Calculated properties

Task: estimate the hybrid DFT (HSE06) result for AuLiI4 (P21/c).
Answer: calculated least direct gap 1.33 eV

Q: What does hybrid DFT (HSE06) give for CdCaSi2As4 (I-4)?
A: The calculated least direct gap is 0.85 eV and the calculated band gap with spin-orbit coupling is 0.83 eV.

Task: estimate the hybrid DFT (HSE06) result for Mg2CdZnSe4 (I-42m).
Answer: calculated least direct gap 2.67 eV

Task: estimate the hybrid DFT (HSE06) result for YCrO3 (Pnma).
Answer: calculated least direct gap 4.51 eV, density 5.78 g/cm³ and energy above competing phases -47 meV/atom
Experimentally, it has a density of 5780 kg/m³.

Task: estimate the hybrid DFT (HSE06) result for Nb8Cu2O21 (C2/m).
Answer: calculated least direct gap 2.30 eV, calculated band gap with spin-orbit coupling 2.26 eV, density 5.93 g/cm³ and energy above competing phases 36 meV/atom
Experimentally, it has a band gap of 1.65 eV (powder, UV-vis diffuse reflectance).

Task: estimate the hybrid DFT (HSE06) result for scandium tellurate (P321).
Answer: calculated least direct gap 5.10 eV

Q: What does hybrid DFT (HSE06) give for Al2BeSiN4 (I-42m)?
A: The calculated least direct gap is 4.69 eV, the density is 3.26 g/cm³ and the energy above competing phases is 53 meV/atom.

Q: What does hybrid DFT (HSE06) give for Ga2S3 (R-3c)?
A: The calculated least direct gap is 1.83 eV and the calculated band gap with spin-orbit coupling is 1.62 eV.
Experimentally, Ga2S3 (Cc) has a band gap of 3.2 eV and a band gap of 3.4 eV.

Task: estimate the r2SCAN+rVV10 result for rubidium hexafluoroantimonate (R-3).
Answer: calculated least direct gap 6.31 eV

Q: What does hybrid DFT (HSE06) give for Cu2ZnSiTe3S (Cm)?
A: The calculated least direct gap is 1.26 eV.

Task: estimate the hybrid DFT (HSE06) result for AlGeTe (R-3m).
Answer: calculated least direct gap 1.26 eV

Q: What does hybrid DFT (HSE06) give for zinc-blende GeSi (F-43m)?
A: The calculated least direct gap is 2.54 eV and the calculated band gap with spin-orbit coupling is 1.03 eV.
In experiments on Si0.5Ge0.5 (alloy, amorphous), the optical gap is 1.43 eV (film, hydrogenated a-Si,Ge:H, about 50 at.% Ge, magnetron sputtered, Tauc plot).

Q: What does hybrid DFT (HSE06) give for GaKTe2 (I-42d)?
A: The calculated least direct gap is 2.14 eV and the calculated band gap with spin-orbit coupling is 2.00 eV.

Q: What does hybrid DFT (HSE06) give for ordered CdSe0.5S0.5 (P3m1)?
A: The calculated least direct gap is 1.73 eV.

Task: estimate the hybrid DFT (HSE06) result for La3SbO7 (Cmcm).
Answer: calculated least direct gap 4.97 eV and calculated band gap with spin-orbit coupling 4.61 eV

Q: What does hybrid DFT (HSE06) give for AgCd2AlSe4 (I-42m)?
A: The calculated least direct gap is 1.85 eV.

Task: estimate the hybrid DFT (HSE06) result for perovskite cadmium metastannate.
Answer: calculated least direct gap 2.57 eV
As measured, it has an optical gap of 3.0 eV (at an unstated temperature).

Task: estimate the hybrid DFT (HSE06) result for tetraindium triselenide (Pnnm).
Answer: calculated least direct gap 0.61 eV and calculated band gap with spin-orbit coupling 0.59 eV
In experiments on it, the band gap is 0.64 eV (orthorhombic, direct) and the band gap is 0.65 eV (approximate).

Q: What does hybrid DFT (HSE06) give for La2WO4(TeO3)2 (C2/c)?
A: The calculated least direct gap is 4.81 eV.

Q: What does DFT (r2SCAN) give for monoclinic potassium hexafluoroyttrate?
A: The calculated least direct gap is 7.51 eV.

Q: What does hybrid DFT (HSE06) give for MoLuO4 (P-1)?
A: The calculated least direct gap is 2.09 eV, the density is 7.33 g/cm³ and the energy above competing phases is 86 meV/atom.

Task: estimate the hybrid DFT (HSE06) result for ErSmO3 (Pnma) (remark: 4f levels left out).
Answer: calculated least direct gap 6.26 eV and calculated band gap with spin-orbit coupling 6.23 eV

Q: What does hybrid DFT (HSE06) give for MnCaLi3N3 (R-3)?
A: The calculated least direct gap is 2.77 eV.
As measured, it has a band gap of 1.19 eV (powder, diffuse reflectance).

Q: What does r2SCAN+rVV10 give for Ag2HgGeTe3Se (Cm)?
A: The calculated least direct gap is 0.16 eV.